First-principles data

At the DFT-LDA level, Hg4SSe3 (#8) (at the lattice parameters of Cd4SSe3) shows a calculated E_gap of 0.0 eV. According to GFN1-xTB (tight binding), HfTi3O8 (#12) (+1.5% [001] uniaxial strain, lateral dimensions fixed) has a calculated E_gap of 1.4 eV. According to GGA-PBEsol, KLaSn2O6 (#123) has a calculated E_gap of 1.5 eV. According to HSE06@PBE, BN (#187) has a calculated E_gap of 5.6 eV. As measured, BN (P-6m2) has an optical gap of 6.04 eV (deep-UV cryogenic micro-photoluminescence of the exciton). At the GFN1-xTB (tight binding) level, an isolated sheet of NbSSe (+3% in-plane uniaxial strain perpendicular to the shortest lattice vector) shows a calculated E_gap of 0.0 eV. According to BLYP, olivine LiFePO4 (remark: not the ground state) has a calculated E_gap of 0.2 eV. At the WC level, CdZnTe2 (#156) shows a calculated E_gap of 0.7 eV. At the HSE06@PBE level, high quartz (SiO2) shows a calculated E_gap of 7.5 eV. In the lab, SiO2 (amorphous, fused silica) shows a band gap of 9.0 eV (298 K). At the HSE06@PBE level, ZrSi2O6 (#5) shows a calculated E_gap of 6.9 eV. At the PBE0 level, ZrSiC2 (#186) shows a calculated E_gap of 2.2 eV. At the HSEsol level, Mn2SeTe (#160) (magnetic moments reversed on every other (0001) plane) shows a calculated E_gap of 1.4 eV. As measured, Mn2SeTe (alloy, P63mc) has a band gap of 2.7 eV (film, UV-visible optical transmission). At the HSEsol level, Al8As7Sb (Pm) (+2.4% uniaxial strain along [010], other dimensions held) shows a calculated E_gap of 1.9 eV. At the GGA-PBE level, MgCdAs2O7 (#5) shows a calculated E_gap of 2.3 eV. At the GGA-PBEsol level, MgCdZnO3 (#4) ((001) plane strained biaxially by -1.5%) (remark: doubtful: it relaxed to a cell whose proportions differ from the given one's by over 8%) shows a calculated E_gap of 0.9 eV. At the GGA-PBE level, HfZrO4 (#7) shows a calculated E_gap of 3.8 eV. According to HSE06@PBE, KNbSe2 (#194) ((0001) plane strained biaxially by -3%) has a calculated E_gap of 1.2 eV. According to HSE06@PBE, Cs5RbF6 (P-3m1) has a calculated E_gap of 7.5 eV. At the GGA-PBE level, BaSrTi2O6 (P4mm) (-1.2% uniaxial strain along [100]) shows a calculated E_gap of 1.9 eV. Experimentally, Ba0.5Sr0.5TiO3 (alloy, Pm-3m) has an optical gap of 3.2 eV (film, spin-coated at 8000 rpm on Si(100), annealed 850 C, reflectance Tauc plot). According to HSE06@PBE, Ga5AlN6 (#157) has a calculated E_gap of 3.6 eV. According to GFN1-xTB (tight binding), 4H-SiC has a calculated E_gap of 2.4 eV. Experiment gives it a band gap of 3.25 eV (4H, indirect). At the GGA-PBEsol level, ZrNiGe2 (#31) ((010) plane strained biaxially by +2%) shows a calculated E_gap of 0.0 eV. At the HSE level, Na4CuPdF8 (#2) ((100) plane strained biaxially by -1.6%) shows a calculated E_gap of 3.6 eV. At the HSE06@PBE level, Ca3SSe2 (P3m1) shows a calculated E_gap of 3.1 eV. According to GGA-PBEsol, cubic Ag2O (Pn-3m) (-1.6% biaxial strain in the (001) plane) has a calculated E_gap of 0.0 eV. As measured, Ag2O (Pn-3m) has an optical gap of 1.34 eV (roughly, from a Tauc plot that assumes an indirect gap, at an unstated temperature, by diffuse reflectance, on a powder).